* Tl<sub>2</sub>Fe<sub>2</sub>HfMo<sub>6</sub>O<sub>24</sub> (P-1, no. 2): r²SCAN+U net magnetization 0.00 Bohr magnetons per atom
* rock-salt CaO (Fm-3m): r2SCAN meta-GGA shear modulus μ 82 GPa, E-modulus 199 GPa [experiment: shear modulus 81.2 GPa (lime, 298 K), Young's modulus 200 GPa (ceramic)]
* MgZn2Se3 (Cc), (010) surface: r²SCAN+rVV10 depth of the conduction band minimum below the vacuum level in semilocal DFT 3.85 eV, IE (semilocal DFT) 6.16 eV
* Ba24Sr7GeO32 (R3m): r2SCAN meta-GGA shear modulus μ 28 GPa, E-modulus 75 GPa
* strontium palladium germanide (SrPdGe<sub>3</sub>) (I4mm, no. 107): r²SCAN+rVV10 ρ<sub>calc</sub> 6.71 g/cm³, signed distance to the hull of all other phases (positive above) -23 meV atom⁻¹, cohesion energy 4.30 eV/atom, N(E<sub>F</sub>) 0.33 per eV per atom
* LaGaOS2 (Pbcm): r2SCAN meta-GGA shear modulus μ 40 GPa, E-modulus 103 GPa
* NiAs-type MgTe (P63/mmc), Co on Mg's site: r²SCAN+rVV10, against HSE06's band edges acceptor energy level E<sub>A</sub> measured from the top of the valence band 1.06 eV, distance of the deepest charge transition level from the closer band edge 0.45 eV
* Sc<sub>3</sub>AsTe<sub>2</sub> (C2/m, no. 12): r2SCAN meta-GGA net magnetization 0.00 Bohr magnetons per atom
* Zr<sub>6</sub>C<sub>2</sub>O (100) surface (Pnnm, no. 58), slab: large: BEEF-vdW, on RPBE's structures adsorption energy ΔE_H calculated with the BEEF-vdW functional -1.07 eV
* potassium tungstate (C2/m, no. 12): r²SCAN+rVV10 atomic volume 17.8 Å^3/atom [experiment: volume 18.36 Å³/atom (diffraction)]
* hafnium tantalum carbide (HfTaC) (Pnma, no. 62), (201) facet: r2SCAN meta-GGA WF 4.03 eV
* lutetium rhodium carbide (LuRh<sub>3</sub>C) (Pm-3m, no. 221): r²SCAN+rVV10 ρ<sub>calc</sub> 11.90 g/cm³, signed distance to the hull of all other phases (positive above) 27 meV atom⁻¹, cohesion energy 6.54 eV/atom, N(E<sub>F</sub>) 0.08 per eV per atom